First-principles data

triclinic Li₃InO₃ in P1 was studied in r2SCAN+rVV10, where its volume equals 9.7 Å³/atom. As measured, Li3InO3 (P-3c1) has a volume of 9.91 Å³/atom (diffraction). AcRhO3 in Pnma was studied in r2SCAN+rVV10, where its volume equals 13.0 Å³/atom. Within r2SCAN+rVV10, tetragonal CaO₃ in P4̄2₁m is found to have a volume of 10.6 Å³/atom. trigonal Bi₂Te₃ (bismuth(III) telluride) in P3̄m1 was studied in r2SCAN+D4, where its volume equals 36.0 Å³/atom. As measured, Bi2Te3 (R-3m) has a volume of 33.87 Å³/atom (diffraction). Within r2SCAN, trigonal Li₂AcInSe₄ in P3₁21 is found to have a volume of 26.8 Å³/atom. Within r2SCAN+U+rVV10, Ti2Sn2F15 in P1 is found to have a volume of 15.5 Å³/atom. Within r2SCAN+rVV10, B6As in R-3m is found to have a volume of 9.2 Å³/atom. Within HSE06, trigonal BaMgO₂ in P3₁21 is found to have a volume of 16.9 Å³/atom. Within PBEsol, tetragonal KTi₅O₄Te₂ in P4/mmm is found to have a volume of 16.8 Å³/atom. Bi2ZnF12 in R-3 was studied in r2SCAN+rVV10, where its volume equals 13.3 Å³/atom. Within r2SCAN, tetragonal Zn₃PdO₄ in P4₂/mmc is found to have a volume of 12.0 Å³/atom. orthorhombic KY₆Si₇ in Cmcm was studied in r2SCAN, where its volume equals 22.8 Å³/atom. Within r2SCAN, monoclinic AlRuO₄ in P2₁/c is found to have a volume of 9.8 Å³/atom. Within r2SCAN+rVV10, hexagonal CsNaLu₂Te₄ in P6₃/mmc is found to have a volume of 33.6 Å³/atom. Mg2SnGeP4 in Pc was studied in r2SCAN+rVV10, where its volume equals 23.4 Å³/atom. monoclinic Ti₂W₁₁Al₅ in P2/m was studied in r2SCAN, where its volume equals 15.8 Å³/atom.